NiBr2 (space group R-3m) by MACE-MPA-0+D3(BJ) (machine-learned potential) → volume per atom 23 Å³ per atom; vs observed: volume 24.21 Å³/atom (diffraction)
cubic ordered K0.25Rb0.75CdCl3 (space group Im-3m, cubic) by RPBE (remark: doubtful: it includes the strain energy of another functional's geometry) → alloy formation enthalpy from the Pm-3m parent compounds RbCdCl3 and KCdCl3 0.032 meV/atom
tetragonal LaYP2O8 (space group I-4m2, tetragonal), neutral V_P (site 1 of 2), 36-atom cell by DFT-PBEsol → total spin moment per cell 1 μB, highest spin moment of any atom 0.287 μB
wurtzite cadmium(II) oxide(10-10) surface, 12.4 Å film by DFT (LDA) → E_surf 1.0 J/m^2; vs observed: CdO (Fm-3m): mean surface energy 0.5 J/m² (rough surface enthalpy from heat of dissolution of powder, heat of solution calorimetry)
Na2LiSn (space group P63/mmc) by DFT-PBE → elastic stiffness coefficient c33 30.06 GPa, elastic stiffness coefficient c44 9.39 GPa
monoclinic ZrSSe (space group C2/m, monoclinic), 2D sheet, 1 layer by DFT (LDA) → energy of cleavage 0.3 J/m^2
orthorhombic Au2PbP2 (space group Cmcm, orthorhombic), Al_Pb, 16.7% Al by DFT-PBE → density of electronic states g(E) within roughly 0.4 eV on either side of the Fermi level 0.328 states/eV per atom
rhombohedral SnBiSbTe4 (space group R3m, rhombohedral), neutral V_Te (next to 3 Bi), 28-atom cell by rev-vdW-DF2 → computed max. energy gap near EF 0.315 eV, computed energy separation between the highest filled and lowest empty states 0.315 eV
cubic Sc3Al(111) surface (space group Pm-3m, cubic), 5.1 Å film by DFT-PBEsol → WF 3.8 eV
monoclinic TaNbWSe5S (space group Cm, monoclinic) by DFT (LDA) (remark: doubtful: the average over energy may be far from the value at the Fermi level itself, and can even change the other way) → density of electronic states g(E) within roughly 0.4 eV on either side of the Fermi level 0.398 states/eV per atom
beta-gallium(II) selenide, Ge_Ga, 1 in 16 by MACE-MPA-0+D3(BJ) (machine-learned potential) → energy of substitution 1.0 eV
monoclinic SnGeSi(100) surface (space group C2/m, monoclinic), 18.7 Å film, hydrogen-capped by DFT-PBE → ionization energy 4.2 eV
monoclinic MgCd4HgSe4S2 (space group Cm, monoclinic) by AM05 → hole eff. mass (directional harmonic avg.) 0.255 m₀, alloy formation enthalpy from the Cm parent compounds MgCd4HgSe6 and MgCd4HgS6 8.911 meV/atom
orthorhombic ordered Cd0.5Hg0.5S(110) surface (space group Pmn2_1, orthorhombic), 14.6 Å film by DFT-PBE → electron affinity χ 4.9 eV
W2MoSi6 (space group C2/m), (001) surface, 8.9 Å film by DFT-PBE → mean nearest-neighbour (NN) spacing 2.532 Å, extent of the slab's atomic coordinates along the surface normal 8.083 Å, minimum atomic pair distance r_min 2.454 Å
rhombohedral ordered YSc0.5Ga0.5N2 (space group R3m, rhombohedral) by PET-MAD-S 1.6 (machine-learned potential) → volume per atom 12 Å³ per atom